At the SevenNet-l3i5 (machine-learned potential) level, PrTeF in P4/nmm shows a Voigt–Reuss–Hill shear modulus of 31.29 GPa, a VRH Young's modulus of 82.30 GPa, a stiffness matrix element C11 of 119.6 GPa, a stiffness matrix element C12 of 67.55 GPa, a stiffness matrix element C13 of 56.62 GPa and a stiffness matrix element C33 of 84.03 GPa.
According to GGA-PBEsol, tetragonal MgCd4Se5 in I-4 has a hole effective mass mh* harmonically averaged over directions of 0.223 m_e, a Voigt–Reuss–Hill shear modulus of 15.24 GPa, a VRH Young's modulus of 41.57 GPa, a stiffness matrix element C11 of 67.35 GPa and a stiffness matrix element C12 of 40.29 GPa.
At the r²SCAN level, cubic Cu3AsS4 in P-43m shows a lattice parameter a of 5.259 Å, a ρ of 4.496 g/cm^3, an average nearest-neighbor distance of 2.274 Å, a smallest first-neighbour distance of arsenic of 2.298 Å and a distance from As to its farthest first-shell neighbor of 2.298 Å. As measured, Cu3AsS4 (enargite, Pmn21) has a density of 4.45 g/cm³ (natural mineral).
According to GGA-PBEsol, tetragonal ZrWGe2Si2 in P4mm has a V/N of 15.4 Å3/atom.
According to rSCAN, hexagonal NaGaSi in P63/mmc has a hole effective mass mh* harmonically averaged over directions of 0.191 m_e.
At the EAM (force field) level, TaNiCu4 in F-43m (remark: without LO-TO splitting) shows a highest-frequency Γ mode without LO–TO splitting of 418 cm-1.
At the vdW-DF3-opt1 level, monoclinic VAu in P2/m shows a V/N of 15.0 Å3/atom.
According to vdW-DF-cx, hexagonal TiPtSi in P-62m (remark: doubtful: it includes the strain energy of another functional's geometry) has a formation energy from the elements of -1.00 eV per atom.
According to GGA-PBEsol, CsRbCaCl4 in I4mm (+2.4% biaxial strain in the (001) plane, other dimensions held) (remark: without LO-TO splitting) has a highest-frequency Γ mode without LO–TO splitting of 244 cm-1.
According to r²SCAN+SOC, orthorhombic Li2Ga in Cmcm (uniaxial strain ∥ [010]: -2%) has a D(E) averaged from about 0.2 eV below to about 0.2 eV above EF of 0.212 states/eV per atom, a strain energy of 1.115 meV/atom and a σ_uniaxial (tensile > 0) of -1.173 GPa.
At the r²SCAN level, orthorhombic Sn3Ge3Si2 in Pmm2 shows a lattice parameter a of 4.189 Å, a lattice constant b of 4.218 Å, a lattice constant c of 11.98 Å, a ρ of 4.944 g/cm^3 and an average nearest-neighbor distance of 2.544 Å.
According to HLE16, rhombohedral Mg3N2 in R-3c has a mean high-frequency relative permittivity of 5.169 and a directionally averaged long-wavelength refractive index of 2.273. As measured, Mg3N2 (Ia-3) has a refractive index of 2.3 (film, at 886 nm, spectroscopic ellipsometry).
At the SevenNet-0 (machine-learned potential) level, rhombohedral PbCrF6 in R-3 (cell parameters taken from PbMoF6) shows a lowest optical phonon frequency at Γ (imaginary shown as negative) of 45.08 cm-1.
At the DFT-LDA level, orthorhombic SrO2 in Cmcm shows a mean high-frequency relative permittivity of 2.877 and a directionally averaged long-wavelength refractive index of 1.696.
At the HSE level, CrB-type CaSi (ε = -3% along [100], all other strain components zero) shows a calculated energy band gap of 0.00 eV.
According to GLLB-SC, NaSnBr3 in Cmc21 has a hole effective mass mh* harmonically averaged over directions of 1.405 m_e.
At the r²SCAN level, anatase-type ZrO2 in I41/amd (+2.4% biaxial strain in the (110) plane) (remark: without LO-TO splitting) shows a highest-frequency Γ mode without LO–TO splitting of 623 cm-1. When unstrained ZrO2 (monoclinic, P21/c) is measured, the highest zone-centre phonon is 753 cm⁻¹ (powder, Raman spectroscopy).
At the TM level, rhombohedral Ti2V3Pd in R-3m shows a formation energy from the elements of -0.14 eV per atom.
According to GGA-PBEsol, rhombohedral SrGeS2 in R-3m has a θD from the mean sound velocity of 349.9 K.
At the HSE level, trigonal CsNa2I3 in P-3m1 (remark: without LO-TO splitting) shows a highest-frequency Γ mode without LO–TO splitting of 151 cm-1.
At the GGA-PBEsol level, rhombohedral Ir in R-3m shows a V/N of 14.1 Å3/atom. In the lab, Ir (Fm-3m) shows a volume of 14.15 Å³/atom (diffraction).
At the HSE level, Ba3SiSe2S2O in Cm shows a calculated energy band gap of 3.68 eV.
At the HSE level, rhombohedral Cd2SSe in R3m (biaxially strained by -3% in the (0001) plane) shows a calculated minimum direct energy gap of 1.554 eV.
At the HSE level, orthorhombic Al3InP3Sb in Pmm2 shows an ω_max(Γ) of the simulation cell of 442.6 cm-1 and a formation energy referenced to the Pmm2 phases of In4P3Sb and Al4P3Sb of 6.717 meV/atom.